compound	symmetry	method	cell volume per atom [Å^3/atom]	measured
W5Mn2B13	P-6m2	r²SCAN	9.3	-
lead fluoride (PbF2)	P4/nmm	r2SCANh	15.5	PbF2 (Fm-3m): volume 17.38 Å³/atom (diffraction)
rubidium tellurate (Rb2TeO4)	I4/mmm	r2SCAN+rVV10	15.8	-
BaRu2O6	F222	r²SCAN	13.7	-